| crystal | space group | system | method | remark | result | lab value |
|---|---|---|---|---|---|---|
| Hf2Ca3Se7 | I4/mmm | - | r2SCAN | - | lattice constant a 5.147 Å; lattice constant c 24.82 Å; density 5.203 g/cm³; mean distance to the nearest neighbour 2.696 Å | - |
| tetragonal CaTiO3 | I4/mcm | - | GW (G₀W₀@HSE06) | - | calculated band gap 4.37 eV | CaTiO3 (orthorhombic perovskite, Pnma): band gap 3.5 eV |
| GaInO3 | Cmc2_1 | - | HSE06+D3 | - | volume 12.7 Å³ per atom | GaInO3 (P63/mmc): volume 11.42 Å³/atom (diffraction) |
| Au2Ni5Sb | I4/mmm | - | OFR2 | - | density of states within about 0.2 eV of the Fermi level 0.742 states/eV per atom | - |
| C10H4N2S2 | P-1 | -1% biaxial strain in the (010) plane | rVV10 | - | calculated smallest direct gap 1.975 eV | - |
| Ga4N3P | R3m | at 8 GPa | MN15-L | - | density of states within about 0.2 eV of the Fermi level 0.052 states/eV per atom | - |
| AsSb5 | Cm | -1.6% biaxial strain in the (001) plane | HSE06+D3(BJ) | doubtful | calculated band gap 0.27 eV | - |
| MgLi3O | Pm-3m | - | HSE06 | - | density of states within about 0.2 eV of the Fermi level 0.399 states/eV per atom; shear modulus (Hill average) 13.73 GPa; Young's modulus (Hill average) 36.80 GPa; elastic constant C11 51.65 GPa; elastic constant C12 31.63 GPa; elastic constant C44 16.97 GPa | - |
| In2Fe3Si4 | Cmcm | - | PET-OMat-S (machine-learned potential) | - | bulk modulus 130 GPa | - |
| Zr2IClBr4 | Cm | - | r2SCAN+D3(BJ) | - | volume 32.1 Å³ per atom | - |
| SnPb3S4 | Pmm2 | +2.4% uniaxial strain along [010], other dimensions held | rev-vdW-DF2 | - | mean distance to the nearest neighbour 2.881 Å; shortest distance from Sn to its first shell of neighbours 2.719 Å; longest distance from Sn to its first shell of neighbours 3.246 Å | - |
| Ga2MgGeO6 | R-3 | - | HSE06 | - | volume 10.4 Å³ per atom | - |
| PdFe2Ti3 | P4/mmm | - | PBEsol | - | energy of formation -0.49 eV per atom | - |
| MgPd5 | P-62m | - | HSE06 | - | density of states within about 0.2 eV of the Fermi level 0.757 states/eV per atom | - |
| CrMoTa2N4 | P-6m2 | - | AM05 | - | density of states within about 0.2 eV of the Fermi level 0.439 states/eV per atom | - |
| AuV | P4/mmm | - | OFR2 | - | volume 14.9 Å³ per atom | - |